AgCdAlTe3 [Cm] | DD-RSH-CAM with spin-orbit coupling | calculated electronic band gap 1.50 eV
AgHg2InSe4 [Cm, no. 8] | HSE06 | calculated electronic band gap 0.23 eV
L10 GaMn | r2SCAN+rVV10 | calculated electronic band gap 0.00 eV
MgGeO3 [Pbca] | HSE06 with spin-orbit coupling | calculated electronic band gap 4.99 eV [experiment: optical gap 5.68 eV (polycrystal, 295 K, diffuse reflectance)]
AgIn3Sb2Te2 [P-4m2] | HSE06 | calculated electronic band gap 0.45 eV
LaOPZn [P4/nmm, no. 129] | HSE06 | calculated electronic band gap 1.48 eV [experiment: band gap 1.5 eV (approximate)]
CuIn3P2Te2 [P-4m2, no. 115] | HSE06 | calculated electronic band gap 0.75 eV
MnO20Ru4Sr10 [I4/m, no. 87] | HSE06 | calculated electronic band gap 0.46 eV